Calculated properties

rhombohedral As1 Ga2 N1 (R3m) | HSE06 | DOS within ~0.2 eV of E_F: 0.080 states/eV per atom
cubic Ca1 Mg3 (Fm-3m) | PBEsol (remark: doubtful: the k-mesh, or the interpolation on it, may be too coarse) | DOS within ~0.2 eV of E_F: 0.594 states/eV per atom | average Fermi velocity: 6.227 10⁵ m/s
cubic Ni4 Sc1 Ti1 (F-43m) | PBEsol | DOS within ~0.2 eV of E_F: 0.913 states/eV per atom | Voigt–Reuss–Hill shear modulus: 86.39 GPa | E_Hill: 223.5 GPa | C11: 273.8 GPa | C12: 133.6 GPa | C44: 99.34 GPa
cubic Co1 V1 (Pm-3m) | LDA | DOS within ~0.2 eV of E_F: 1.573 states/eV per atom | average Fermi velocity: 2.405 10⁵ m/s | degree of spin polarisation around E_F: 24.65 % | maximum local spin moment: 0.980 Bohr magnetons
Y3Cu3SiGe2 (P-62m) | r²SCAN | DOS within ~0.2 eV of E_F: 0.115 states/eV per atom
monoclinic Au4 Pd1 Sn1 (C2/m), (010)-plane biaxial strain: +0.75% | optB86b-vdW | DOS within ~0.2 eV of E_F: 0.354 states/eV per atom
La3CAs (Pm-3m) | PBEsol+SOC | DOS within ~0.2 eV of E_F: 0.742 states/eV per atom
CoPdSi (F-43m) | r²SCAN | DOS within ~0.2 eV of E_F: 0.569 states/eV per atom | average Fermi velocity: 4.932 10⁵ m/s | Drude plasma energy ħω_p averaged over directions: 5.610 eV | bulk resistivity × MFP, directional mean: 9.073 10⁻¹⁶ Ω m²
hexagonal B6 Mo1 Sc2 (P6/mmm) | HSE06 | DOS within ~0.2 eV of E_F: 0.100 states/eV per atom
fluorite-type NiSi2, (110)-plane biaxial strain: -0.75% | r²SCAN | DOS within ~0.2 eV of E_F: 0.271 states/eV per atom | average Fermi velocity: 6.552 10⁵ m/s | Drude plasma energy ħω_p averaged over directions: 5.353 eV | bulk resistivity × MFP, directional mean: 13.71 10⁻¹⁶ Ω m² | energy difference ΔE with respect to the unstrained lattice: 1.395 meV atom⁻¹ | average in-plane normal stress (+ tensile, − compressive): -2.318 GPa [experiment: unstrained NiSi2 (Fm-3m): plasma energy 4.6 eV]
MoVP (P-62m) | LDA | DOS within ~0.2 eV of E_F: 0.802 states/eV per atom
trigonal Ba1 Ca1 Cu2 Ga2 (P-3m1) | r²SCAN | DOS within ~0.2 eV of E_F: 0.757 states/eV per atom | Drude plasma energy ħω_p averaged over directions: 4.217 eV | Drude ħω_p (ab-plane component): 5.045 eV | unscreened plasma frequency along c: 1.564 eV | bulk resistivity × MFP, directional mean: 14.11 10⁻¹⁶ Ω m² | ab-plane ρ × λ: 9.967 10⁻¹⁶ Ω m²
tetragonal As2 Cr3 O2 Sr2 (I-4m2), at 8 GPa | mBEEF | DOS within ~0.2 eV of E_F: 0.241 states/eV per atom | degree of spin polarisation around E_F: 4.22 % | maximum local spin moment: 3.437 Bohr magnetons [experiment: As2 Cr3 O2 Sr2 (I4/mmm) at ambient pressure: ordered moment 3.34 μB (for Cr, neutron powder diffraction)]
tetragonal Fe1 In1 Rh2 (P4/mmm), at 3 GPa | SCAN | DOS within ~0.2 eV of E_F: 0.566 states/eV per atom | average Fermi velocity: 3.424 10⁵ m/s | degree of spin polarisation around E_F: -42.68 % | maximum local spin moment: 3.386 Bohr magnetons
rhombohedral Fe1 Li1 O6 Pb2 (R3) | PBEsol+SOC | DOS within ~0.2 eV of E_F: 0.379 states/eV per atom | maximum local spin moment: 1.356 Bohr magnetons | magnitude of the largest atomic orbital magnetic moment: 0.008 Bohr magnetons
HfTiAu2 (P4mm) | r2SCAN+D3(BJ)-ATM | DOS within ~0.2 eV of E_F: 0.486 states/eV per atom | average Fermi velocity: 4.624 10⁵ m/s
ZnPt2In (Pmm2), +1% biaxial strain in the (010) plane | LDA | DOS within ~0.2 eV of E_F: 0.267 states/eV per atom | average Fermi velocity: 10.42 10⁵ m/s | energy difference ΔE with respect to the unstrained lattice: 2.197 meV atom⁻¹ | average in-plane normal stress (+ tensile, − compressive): 2.411 GPa
tetragonal Cu1 Ir2 Rh1 (I-4m2), in the unit cell of Ir2RhPt | HSE06 | DOS within ~0.2 eV of E_F: 0.753 states/eV per atom | average Fermi velocity: 4.808 10⁵ m/s
tetragonal Ag2 Ga2 Sr1 (I4/mmm) | WC | DOS within ~0.2 eV of E_F: 0.479 states/eV per atom
tetragonal Au3 Ir1 (I4/mmm) | SOGGA | DOS within ~0.2 eV of E_F: 1.079 states/eV per atom | average Fermi velocity: 2.796 10⁵ m/s | Drude plasma energy ħω_p averaged over directions: 4.646 eV | Drude ħω_p (ab-plane component): 4.844 eV | unscreened plasma frequency along c: 4.223 eV | bulk resistivity × MFP, directional mean: 9.633 10⁻¹⁶ Ω m²
orthorhombic La2 Ni2 Y1 (Cmmm) | r²SCAN | DOS within ~0.2 eV of E_F: 0.737 states/eV per atom | Drude plasma energy ħω_p averaged over directions: 3.100 eV | bulk resistivity × MFP, directional mean: 20.78 10⁻¹⁶ Ω m²
hexagonal S1 Sb1 Sc2 (P-6m2) | rSCAN | DOS within ~0.2 eV of E_F: 0.472 states/eV per atom | average Fermi velocity: 4.110 10⁵ m/s
trigonal C5 Si4 Ta1 (P3m1) | vdW-DF-cx | DOS within ~0.2 eV of E_F: 0.284 states/eV per atom
tetragonal Ag1 In2 La1 Zn1 (I-4m2) | HISS+SOC | DOS within ~0.2 eV of E_F: 0.340 states/eV per atom
tetragonal Nb1 Sb1 W2 (P42/mmc), in the unit cell of Ta2NbSb | LDA | DOS within ~0.2 eV of E_F: 0.579 states/eV per atom
tetragonal Cu1 Ge2 Pd1 Sr1 (I-4m2), at 12 GPa | HSE06 | DOS within ~0.2 eV of E_F: 0.326 states/eV per atom
SiSn (R-3m), -1% uniaxial strain along [0001] | PBEsol | DOS within ~0.2 eV of E_F: 0.258 states/eV per atom | energy difference ΔE with respect to the unstrained lattice: 0.843 meV atom⁻¹ | σ_uniaxial (tensile > 0): -1.016 GPa
rhombohedral Ag1 Ge1 P1 (R3m), in the unit cell of NaGeP | LDA | DOS within ~0.2 eV of E_F: 0.320 states/eV per atom | average Fermi velocity: 5.944 10⁵ m/s
ZrNbCSi (P-3m1) | SG4 | DOS within ~0.2 eV of E_F: 0.373 states/eV per atom
orthorhombic Al2 Ta1 Ti1 (Pmmm) | r²SCAN | DOS within ~0.2 eV of E_F: 0.557 states/eV per atom | average Fermi velocity: 4.682 10⁵ m/s
GdYIr3Ga (R3m), at 12 GPa | HSE06 | DOS within ~0.2 eV of E_F: 0.334 states/eV per atom | degree of spin polarisation around E_F: 7.47 % | maximum local spin moment: 7.089 Bohr magnetons
rhombohedral Ge1 Pb1 Si3 (R3m), in the unit cell of SnGeSi3 | HISS | DOS within ~0.2 eV of E_F: 0.081 states/eV per atom